DFT results

Within rVV10, C$_{7}$H$_{7}$NO$_{3}$S (#2) (at a pressure of 6 GPa) (remark: without LO-TO splitting) is found to have a top optical phonon of 3219 cm⁻¹.
In experiments on unstrained CsO2 (I4/mmm), the volume is 24.55 Å³/atom (diffraction). Within DFT (r2SCAN), tetragonal cesium superoxide ((001) plane strained biaxially by -1.2%) is found to have a volume of 22.6 Å³ per atom.
Within r2SCAN+D3(BJ), C$_{2}$H$_{4}$Bi$_{4}$ (#9) is found to have a hole mass (harmonic mean over directions) of 1.028 m_e.
Within hybrid DFT (HSE06), Ti3Ni3Ge2Si (Imm2) is found to have a theoretical smallest direct gap of 1.119 eV.
HfRu$_{2}$Cu (#123) (at a pressure of 8 GPa) was studied in DFT (PBEsol), where its density of states within about 0.2 eV of the Fermi level equals 1.080 states/eV per atom and its mean Fermi velocity equals 3.481 10⁵ m/s.
Within Stillinger-Weber (force field), Cd$_{2}$Hg$_{4}$S$_{3}$Se$_{3}$ (#8) is found to have a bulk modulus of 59 GPa.
Within hybrid DFT (HSE06), FeCoPd$_{6}$ (#123) (-2.25% biaxial (001) strain at constant perpendicular cell length) is found to have a net moment of 0.98 μB per atom.
Within DFT (PBEsol), full-Heusler MnFe$_{2}$Si (+3% biaxial (001) strain at constant perpendicular cell length) is found to have a mean distance to the nearest neighbour of 2.448 Å, a shortest distance from Mn to its first shell of neighbours of 2.448 Å and a longest distance from Mn to its first shell of neighbours of 2.448 Å.
Within SevenNet-0 (machine-learned potential), WRu$_{5}$Si$_{4}$ (#123) (remark: without LO-TO splitting) is found to have a top optical phonon of 336 cm⁻¹.
Within DFT (r2SCAN), Mg$_{2}$Cd$_{3}$S$_{4}$Se (#119) is found to have a shear modulus (Hill average) of 17.99 GPa, a Young's modulus (Hill average) of 48.95 GPa, an elastic constant C11 of 89.32 GPa, an elastic constant C12 of 35.11 GPa and an elastic constant C13 of 52.02 GPa.
Within DFT (PBEsol), Ti$_{3}$Ru$_{3}$C$_{4}$ (#156) is found to have a volume of 12.0 Å³ per atom.
Within QSGW, Al$_{2}$SeSCl$_{2}$ (#6) (+2.4% axial strain in the [010] direction) is found to have a theoretical smallest direct gap of 6.169 eV and a median energy of the optical transitions of 10.40 eV.
Cr$_{2}$Pd$_{3}$Pt$_{5}$ (#6) (ferromagnetic (001) sheets with alternating magnetization) was studied in DFT (r2SCAN), where its density of states within about 0.2 eV of the Fermi level equals 1.129 states/eV per atom, its largest spin moment on one atom equals 3.281 μB and its energy relative to the ferromagnetic start equals -142.5 meV per Cr atom.
Within rev-vdW-DF2, VMo$_{3}$Se$_{7}$Te (#156) is found to have a density of states within about 0.4 eV of the Fermi level of 0.261 states/eV per atom, a spin polarisation near the Fermi level of -12.75 % and a largest spin moment on one atom of 0.811 μB.
Na$_{2}$ZnSiSe$_{4}$ (#82) was studied in vdW-DF, where its theoretical smallest direct gap equals 2.554 eV.
In experiments on unstrained MnS2 (cubic, Pa-3), the density is 3.463 g/cm³. MnS$_{2}$ (manganese disulfide) (#164) ((0001) plane strained biaxially by +3.6%) was studied in rev-vdW-DF2, where its lattice constant a equals 3.438 Å, its lattice constant c equals 5.185 Å, its density equals 3.726 g/cm³, its mean distance to the nearest neighbour equals 2.351 Å, its shortest distance from S to its first shell of neighbours equals 2.351 Å and its longest distance from S to its first shell of neighbours equals 2.351 Å.
C$_{5}$H$_{10}$N$_{2}$Te$_{2}$ (#15) was studied in r2SCAN+D3(BJ), where its shortest distance from Te to its first shell of neighbours equals 2.239 Å and its longest distance from Te to its first shell of neighbours equals 2.251 Å.
Mn2TiS4 (Cm) (+1.6% biaxial strain in the (001) plane, other dimensions held) was studied in PBEsol+DMFT, where its largest lasting moment of a d shell in the paramagnet equals 4.391 μB and its largest instantaneous moment of a d shell equals 4.449 μB.
Within r2SCAN+D3(BJ), C$_{5}$H$_{5}$FIN (#11) (at a pressure of 4.5 GPa) is found to have a mean electron mass of 1.07 electron masses.
WIrCoCu (#216) (at a pressure of 4 GPa) was studied in hybrid DFT (HSE06), where its net moment equals 0.27 μB per atom.
Within GW (G0W0@HSE06), ScSeTe (P-1) is found to have a theoretical smallest direct gap of 1.720 eV.
LaNiNb$_{2}$O$_{7}$Br (#123) was studied in DFT (r2SCAN), where its density equals 5.463 g/cm³, its mean distance to the nearest neighbour equals 2.043 Å, its lattice constant a equals 3.864 Å, its lattice constant c equals 11.71 Å and its mean distance from the Ni site to its 2 nearest neighbours equals 1.805 Å.
Within hybrid DFT (HSE06), Ag4Cl2IBr (Aem2) is found to have a volume of 30.5 Å³ per atom.
Within DFT (r2SCAN), PbCd2SeTe2 (P3m1) (at 2 GPa) is found to have a volume of 34.7 Å³ per atom.